formula & space group & functional & result & experiment \\
\hline
shandite-type Ni$_3$Sn$_2$S$_2$ & - & r²SCAN & lowest plasma frequency ω$_p$ along any direction 2.39 eV; largest principal plasma frequency 3.73 eV; r.m.s. velocity on the Fermi surface 4.13 10⁵ m/s; bulk resistivity times mean free path, ρ$_{0λ}$ 20.1 10⁻¹⁶ Ω m²; ρλ along the best axis 16.7 10⁻¹⁶ Ω m²; ρ$_{0λ}$ along the worst transport axis 33.3 10⁻¹⁶ Ω m² & - \\
hexagonal Cs$_3$ZnAsO & P6$_3$mc & r²SCAN & volume 42.3 Å3/atom & - \\
cubic ZnBe$_3$Se$_4$ & P$\bar{4}$3m & r²SCAN & D$_{calc}$ 4.57 g cm⁻³; decomposition energy ΔE$_d$ (compound minus competing phases) 25 meV per atom; energy of cohesion 3.76 eV atom⁻¹ & - \\
rhombohedral Li$_5$Tl$_2$ & R$\bar{3}$m & r²SCAN with the coupling to phonons & electronic heat capacity coefficient γ$_{el}$ (r2SCAN functional) 8.60 mJ/(mol K²) & - \\
rock-salt SrS & Fm-3m & r²SCAN, at 300 K with vibrations & V(300 K) from r2SCAN with phonon contributions 27.96 Å3/atom & volume 27.26 Å³/atom (diffraction) \\
orthorhombic antimony(III) fluoride (SbF$_3$) & Imm2 & r²SCAN+D3 & D$_{calc}$ 4.70 g cm⁻³ & SbF3 (orthorhombic, Ama2): density 4.38 g/cm³ (298 K) \\
monoclinic Li$_3$Pb$_2$Cl$_7$ & C2/m & r²SCAN+rVV10 & E$_f$ -1.78 eV atom⁻¹ & - \\
orthorhombic palladium dichloride (PdCl$_2$) & Pnnm & r²SCAN & E$_f$ -0.63 eV atom⁻¹ & formation enthalpy -41.39 kcal/mol, or -0.5983 eV/atom (orthorhombic, 298 K) \\
Sr2PbO3 & C2 & r²SCAN+rVV10 & volume 17.4 Å3/atom & - \\
cubic rhenium selenide sulfide (ReSeS) & F$\bar{4}$3m & r²SCAN, of the electrons alone & refractive index (RI) 3.656; Δn 0.000 & - \\
stannite Cu$_2$CdGeTe$_4$ & - & r²SCAN & E$_f$ -0.23 eV atom⁻¹ & - \\
monoclinic Li$_6$Nd$_8$Ti$_{16}$O$_{47}$ & Pm & r²SCAN & D$_{calc}$ 5.00 g cm⁻³; decomposition energy ΔE$_d$ (compound minus competing phases) 51 meV per atom & - \\
trigonal CdNiF$_6$ & P312 & r²SCAN+U & E$_f$ -1.93 eV atom⁻¹ & - \\
rhombohedral PrNdSb$_2$ & R$\bar{3}$m & r²SCAN+rVV10 & volume 32.8 Å3/atom & - \\
AgPO3 & P212121 & r²SCAN & E$_f$ -1.69 eV atom⁻¹ & - \\
rhombohedral SrLaAlSnO$_6$ & R3 & HSE06 & E$_f$ -2.82 eV atom⁻¹ & - \\
Na2SrSbH & I4/mcm & r²SCAN+rVV10 & D$_{calc}$ 3.57 g cm⁻³; energy of cohesion 2.59 eV atom⁻¹ & - \\
rhombohedral LiMgInTeO$_6$ & R3 & HSE06 & calculated band gap 3.98 eV & - \\
hexagonal cupric sulfide (CuS) & P$\bar{6}$m2 & r²SCAN & smallest eigenvalue of the plasma frequency tensor 1.44 eV; α$_{sol}$ (flat surface) 61 %; visible light transmission (VLT) at 200 nm film thickness 7 % & - \\
tetragonal CaY$_2$Se$_4$ & I$\bar{4}$2d & r²SCAN & volume 24.1 Å3/atom & - \\
TlPd2S3 & R-3m & HSE06 & calculated band gap 1.22 eV & - \\
tetragonal YbNi$_2$GeP & I4mm & phonons alone in r²SCAN, at 300 K & electron MFP at 300 K from r²SCAN 6.8 nm & - \\
tetragonal Th$_2$O$_2$Te$_3$ & P4mm & r²SCAN+rVV10, from the optical spectrum & intraband plasma frequency 4.72 eV & - \\
hexagonal MoCoB$_4$ & P$\bar{6}$m2 & r²SCAN, Reuss's bound at 300 K & Reuss bulk modulus K$_R$ at 300 K (r2SCAN) 265.7 GPa & - \\
tetragonal Tl$_4$MgTe$_3$ & I4/mcm & HSE06 with spin-orbit coupling & energy gap E$_g$ from HSE06 with spin-orbit interaction 0.24 eV; E$_{inv}$ (HSE06, negative for inverted bands) -0.57 eV; HSE06 topologically non-trivial gap 0.24 eV & - \\
Ca3SbN & P63/mmc & r²SCAN & average effective mass of the heavier carrier 0.46 m0 & - \\
hexagonal PaPtP & P6$_3$/mmc & PBE & volume 19.2 Å3/atom & - \\
KLiO & Cmce & HSE06 & E$_f$ -1.43 eV atom⁻¹ & - \\
spinel magnesium indium selenide & - & r²SCAN & E$_f$ -0.91 eV atom⁻¹ & - \\
tetragonal CuAl$_3$ & P4/mmm & r²SCAN+rVV10 & spin polarization P of the electric current (P < 0 for minority spin) 0.0 %; r.m.s. velocity on the Fermi surface 13.09 10⁵ m/s; lowest plasma frequency ω$_p$ along any direction 8.05 eV; bulk resistivity times mean free path, ρ$_{0λ}$ 7.8 10⁻¹⁶ Ω m²; ρλ along the best axis 7.1 10⁻¹⁶ Ω m²; ρ$_{0λ}$ along the worst transport axis 9.9 10⁻¹⁶ Ω m² & - \\
orthorhombic tungsten dioxydifluoride (WO$_2$F$_2$) & Fmm2 & r²SCAN, of the electrons alone & Δn 0.412; refractive index (RI) 1.932 & - \\
orthorhombic sodium fluoride (NaF) & Cmcm & r²SCAN+rVV10 & D$_{calc}$ 2.51 g cm⁻³; decomposition energy ΔE$_d$ (compound minus competing phases) 41 meV per atom; energy of cohesion 3.95 eV atom⁻¹ & NaF (Fm-3m): cohesive energy 181.9 kcal/mol; NaF (villiaumite, Fm-3m): density 2.8021 g/cm³ (X-ray) \\